Calculated properties

crystal, symmetry, system, functional, remark, result, expt.
SrPdSn3, I4mm, neutral Sr vacancy, r2SCAN meta-GGA, -, ΔM_tot per vacancy 0.00 Bohr magnetons, -
rhombohedral Sc6MoO12, "R-3, no. 148", -, DD-RSH-CAM with spin-orbit coupling, -, calculated E_gap 4.63 eV, -
Y3In, P63/mmc, neutral Y vacancy, r2SCAN meta-GGA, -, ΔM_tot per vacancy -2.78 Bohr magnetons, -
diopside (CaMgSi2O6), -, -, G₀W₀@r²SCAN, -, calculated QP gap at the G0W0 level 8.52 eV, -
orthorhombic BiCuPdSe3, "P2_12_12_1, no. 19", -, r2SCAN meta-GGA, -, D_calc 7.38 g/cc; energy relative to competing phases -19 meV atom⁻¹; atomization energy per atom 3.35 eV atom⁻¹, -
cubic Sc4As3, "I-43d, no. 220", -, r2SCAN meta-GGA, -, elongation of the equilibrium morphology 1; particle flatness (Wulff model) 1; Wulff-averaged surface energy 1.14 J m⁻²; ΔEf (5 nm particle) -1.183 eV atom⁻¹; ECS sphericity 0.98; contribution of {100} to the surface area of the equilibrium crystal shape (ECS) 9.4 %, -
rankinite (Ca3Si2O7), -, -, r²SCAN+rVV10, -, D_calc 3.02 g/cc; energy relative to competing phases 5 meV atom⁻¹; atomization energy per atom 6.37 eV atom⁻¹, "density 2.97 g/cm³ (rankinite, directly measured)"
Sr2Bi2Se5, P-3m1, -, HSE06 hybrid DFT, -, calculated lowest direct bandgap 1.14 eV; bandgap calculated with spin–orbit coupling (SOC) 0.44 eV, -
orthorhombic Sc2TiO5, "Cmc2_1, no. 36", Ti vacancy defect (v(Ti)), the study of a defect in DD-RSH-CAM (with r²SCAN's lattice and size correction), -, "depth of the defect donor level below the conduction band edge (DD-RSH-CAM functional) 4.49 eV; distance of the deepest charge transition level from the closer band edge, calculated with DD-RSH-CAM 3.17 eV", -
triclinic Li3Ni5O10, "P1, no. 1", -, r²SCAN+U+rVV10, -, maximum atomic magnetic moment μ_max 1.65 Bohr magnetons; μ_0M_s 0.00 T; energy of the lowest non-ferromagnetic order relative to the ferromagnetic state -3 meV per magnetic atom, -
monoclinic Cu2ZnGeTe2Se2, "C2, no. 5", -, r²SCAN+rVV10, -, magnetic moment per atom 0.00 Bohr magnetons per atom, -
rhombohedral YCuAl2, "R-3m, no. 166", (0001) face, r2SCAN meta-GGA, "on (0001), nearest to Cu and Y", dissociative chemisorption energy of CH4 with fragments on neighbouring sites at the r²SCAN level -0.28 eV, -
tetragonal VMn2Al5, "I4/mmm, no. 139", -, r2SCAN meta-GGA, -, modulus of elasticity in shear 95 GPa; modulus of elasticity in tension 221 GPa, -
tetragonal Zr2RhAu3, "P4/mmm, no. 123", -, r2SCAN meta-GGA, -, D_calc 13.22 g/cc; energy relative to competing phases 197 meV atom⁻¹; atomization energy per atom 5.03 eV atom⁻¹; DOS(EF) 0.73 per eV per atom, -
rhombohedral BiAlO3, "R3m, no. 160", (11-20) face, r2SCAN meta-GGA, -, surface energy γ 1.29 J m⁻², -
orthorhombic Zr2Zn2Al, "Fdd2, no. 43", -, r2SCAN meta-GGA, -, ΔHf -0.40 eV atom⁻¹, -
Ce2FeIr3, R-3m, -, r2SCAN meta-GGA, -, modulus of elasticity in shear 65 GPa; modulus of elasticity in tension 173 GPa, -
Mg15Sn, P-6m2, -, r2SCAN meta-GGA, -, magnetic moment per atom 0.00 Bohr magnetons per atom, -
AgPS, Pnma, "neutral Ag vacancy, Ag-rich", r2SCAN meta-GGA, -, E_f 0.29 eV, -
tetragonal ordered Mg0.5Cd0.5SnAs2, "I-4, no. 82", In-on-Sn substitution (In(Sn)), a hydrogen-like model (on r²SCAN+rVV10's band mass), a hydrogen-like estimate, depth of the deepest CTL from the closest band edge 0.02 eV; indium acceptor depth relative to the valence band edge 0.02 eV, -
A15 Nb3Si, -, (321) face, r2SCAN meta-GGA, -, surface energy γ 2.21 J m⁻², -
L11 NiCu, R-3m, "neutral Ni vacancy, Ni-rich", r2SCAN meta-GGA, -, E_f 1.49 eV, -
GaAl2N3, Cmc21, -, an optimally tuned hybrid with spin-orbit coupling, -, calculated E_gap 5.49 eV, "GaAl2N3 (alloy, P63mc): band gap 4.87 eV (film, optical transmittance and reflectance)"
CrB-type ScSi, "Cmcm, no. 63", (010) face, r2SCAN meta-GGA, "on (010), next to Sc", r2SCAN E_act for surface dissociation of N2 (gas-phase initial state) 0.37 eV, -
NaScP2S6, Fdd2, -, "a calculation of effective masses (r²SCAN on HSE06's structure, without spin-orbit coupling)", -, energy separation between the highest and second-highest valence bands at the VBM k-point 0.20 eV, -
monoclinic PbTi3O7, "P2_1/m, no. 11", neutral Ti vacancy defect (v(Ti)), r²SCAN+rVV10, -, ΔM_tot per vacancy 2 Bohr magnetons, -
monoclinic Ba2ZnTeO6, "C2/m, no. 12", -, r2SCAN meta-GGA, -, D_calc 6.63 g/cc; energy relative to competing phases -41 meV atom⁻¹; atomization energy per atom 4.69 eV atom⁻¹, -
rhombohedral CdCN2, "R-3m, no. 166", -, r2SCAN meta-GGA, -, atomic volume 13.2 Å^3/atom, volume 13.10 Å³/atom (diffraction)
cubic Cu15Sn4, "I-43d, no. 220", -, r2SCAN meta-GGA, -, D_calc 9.04 g/cc; energy relative to competing phases 58 meV atom⁻¹; atomization energy per atom 3.70 eV atom⁻¹; DOS(EF) 0.18 per eV per atom, -
orthorhombic ordered Ta0.25Nb0.75C, "Cmmm, no. 65", -, DFT (PBEsol), -, compression modulus 327 GPa, -
tetragonal TaNb8, "I4/mmm, no. 139", "(301) face, slab: large", RPBE, -, DFT-RPBE adsorption energy E_ads of O -2.14 eV, -
KNb6S8, P-3, -, r2SCAN meta-GGA, -, ΔHf -1.36 eV atom⁻¹, -